At the r2SCAN level, a neutral N vacancy in K2CuPbN6O12 (space group Fmmm) (44-atom cell) (remark: doubtful: this method may have relaxed the cell to another structure than the given one) shows an electronic density of states near the Fermi level (within about 0.4 eV) of 0.072 states/eV per atom, a degree of spin polarisation around EF of -80.16 % and a largest atomic spin magnetic moment of 0.540 μB.

According to OFR2, tin replacing copper in CuPt7 (space group Fm-3m, #225) (1 in 4) (remark: doubtful) has an electronic density of states near the Fermi level (within about 0.4 eV) of 1.101 states/eV per atom.

At the HSE06 level, Y4O (space group Pm-3m, #221) shows an electronic density of states near the Fermi level (within about 0.4 eV) of 1.047 states/eV per atom.

At the r2SCAN level, a neutral interstitial carbon atom in WV (space group Fd-3m, #227) (32-atom cell) shows an electronic density of states near the Fermi level (within about 0.4 eV) of 0.825 states/eV per atom.

At the PBEsol level, neutral antisite palladium on the aluminum sublattice in AlNiPdRh (space group F-43m, #216) (32-atom cell) shows an electronic density of states near the Fermi level (within about 0.4 eV) of 1.206 states/eV per atom, a degree of spin polarisation around EF of -45.75 % and a largest atomic spin magnetic moment of 0.703 μB.

According to r2SCAN, a neutral platinum vacancy (site 1 of 5) in GaPt12Y3 (space group P4/mmm, #123) (32-atom cell) has an electronic density of states near the Fermi level (within about 0.4 eV) of 0.579 states/eV per atom.

According to r2SCAN, neutral antisite palladium on the gold sublattice in AuPd2La5 (space group I4/mcm, #140) (32-atom cell) has an electronic density of states near the Fermi level (within about 0.4 eV) of 1.060 states/eV per atom.

At the vdW-DF-cx level, a neutral tin vacancy (site 1 of 6) in ordered Sn0.6Ge0.4 (space group Cm, #8) (30-atom cell) shows an electronic density of states near the Fermi level (within about 0.4 eV) of 0.272 states/eV per atom.

At the v2-sregTM level, Sc substituting for Zr in CaZrP2 (space group R-3m) (1 in 7) shows an electronic density of states near the Fermi level (within about 0.4 eV) of 0.196 states/eV per atom.

At the r2SCAN level, titanium replacing niobium (3-fold site) in niobium nitride (NbN) (space group P-62m, #189) (1 in 18) shows an electronic density of states near the Fermi level (within about 0.4 eV) of 0.101 states/eV per atom.

According to AM05, Ge7Si4C3 (space group R3m, #160) has an electronic density of states near the Fermi level (within about 0.4 eV) of 0.091 states/eV per atom.

At the r2SCAN level, a neutral molybdenum vacancy (next to 2 Mo and 6 Ta) in Mo5Ta2 (space group R-3m, #166) (28-atom cell) shows an electronic density of states near the Fermi level (within about 0.4 eV) of 0.578 states/eV per atom.

According to WC, beryllium replacing silicon in AlCo2Si2 (space group P-3m1, #164) (25% Be) has an electronic density of states near the Fermi level (within about 0.4 eV) of 0.594 states/eV per atom.

According to HSE06, Bi2Ca4Sb (space group I-42d, #122) has an electronic density of states near the Fermi level (within about 0.4 eV) of 0.510 states/eV per atom.

At the TM level, a neutral interstitial oxygen atom in RuTa15 (space group Pm-3m, #221) (32-atom cell) shows an electronic density of states near the Fermi level (within about 0.4 eV) of 1.011 states/eV per atom.

At the BLYP level, Ti6Co7Al16 (space group Fm-3m) shows an electronic density of states near the Fermi level (within about 0.4 eV) of 0.758 states/eV per atom.

According to r2SCAN+SOC, RhRu4 (space group P-3m1, #164) has an electronic density of states near the Fermi level (within about 0.4 eV) of 0.899 states/eV per atom.

According to r2SCAN, arsenic replacing selenium in InCu2SeS2 (space group Cc, #9) (1 in 6) has an electronic density of states near the Fermi level (within about 0.4 eV) of 0.460 states/eV per atom.

According to AM05, Al2Pd (space group Fm-3m, #225) has an electronic density of states near the Fermi level (within about 0.4 eV) of 0.397 states/eV per atom.

At the r2SCAN+SOC level, Ir4Mo11La (space group Immm, #71) (close pair) (remark: doubtful: the cell's symmetry or starting geometry may have kept it from a lower structure) shows an electronic density of states near the Fermi level (within about 0.4 eV) of 1.072 states/eV per atom.

According to r2SCAN, Co3Al2NiPt4 (space group Amm2, #38) has an electronic density of states near the Fermi level (within about 0.4 eV) of 0.468 states/eV per atom, a degree of spin polarisation around EF of -45.76 %, an isotropic shear modulus μ (Hill approximation) of 81.97 GPa, an aggregate Young's modulus Y (VRH) of 216.3 GPa, a largest atomic spin magnetic moment of 2.085 μB and a Poisson's ratio (Hill) of 0.319.

At the r2SCAN+SOC level, As substituting for Ge (site 1 of 3) in SnGe7 (space group R3) (1 in 28) shows an electronic density of states near the Fermi level (within about 0.4 eV) of 0.233 states/eV per atom.

According to HSE06, boron replacing carbon (site 1 of 2) in Hf4C3O (space group Cmmm, #65) (1 in 12) has an electronic density of states near the Fermi level (within about 0.4 eV) of 0.187 states/eV per atom.

According to r2SCAN, indium replacing zinc (12-fold site) in Zn8Cu4Ag (space group C2/m, #12) (1 in 16) has an electronic density of states near the Fermi level (within about 0.4 eV) of 0.174 states/eV per atom.

According to HSEsol, Ta3Sr2NaO9 (space group P-3m1, #164) has an electronic density of states near the Fermi level (within about 0.4 eV) of 0.165 states/eV per atom.

At the TM level, W substituting for Ti in ZrTi4 (space group C2/m) (1 in 24) shows an electronic density of states near the Fermi level (within about 0.4 eV) of 1.537 states/eV per atom.

At the BEEF-vdW level, neutral antisite tin on the copper sublattice (next to 10 Cu and 2 Sn) in SnCu8 (space group I4/mmm, #139) (27-atom cell) shows an electronic density of states near the Fermi level (within about 0.4 eV) of 0.299 states/eV per atom.

At the mBEEF level, Sr4Fe4O11 (space group Cmmm) (remark: not the ground state) shows an electronic density of states near the Fermi level (within about 0.4 eV) of 0.190 states/eV per atom, a degree of spin polarisation around EF of -42.71 % and a largest atomic spin magnetic moment of 3.873 μB. In experiments on it, the ordered moment is 3.55 μB (orthorhombic oxygen-vacancy-ordered perovskite, powder, for Fe, neutron diffraction).

At the r2SCAN level, Ni2Co3RuTa2 (space group Cmmm, #65) shows an electronic density of states near the Fermi level (within about 0.4 eV) of 0.473 states/eV per atom, a degree of spin polarisation around EF of -54.82 %, an isotropic shear modulus μ (Hill approximation) of 124.5 GPa, an aggregate Young's modulus Y (VRH) of 317.5 GPa, a largest atomic spin magnetic moment of 1.148 μB and an E_mix (ref. Ta2RuCo5 and Ta2RuNi5, both Cmmm) of -46.93 meV per atom.

According to HISS, Ga6Y (space group P4/nbm, #125) has an electronic density of states near the Fermi level (within about 0.4 eV) of 0.153 states/eV per atom.

At the HISS level, C substituting for B (site 2 of 6) in Na3B20 (space group P2/m) (1 in 40) shows an electronic density of states near the Fermi level (within about 0.4 eV) of 0.030 states/eV per atom.

At the HSE06 level, lithium replacing gold in AuCa2Sr (space group P4/mmm, #123) (1 in 8) shows an electronic density of states near the Fermi level (within about 0.4 eV) of 0.763 states/eV per atom.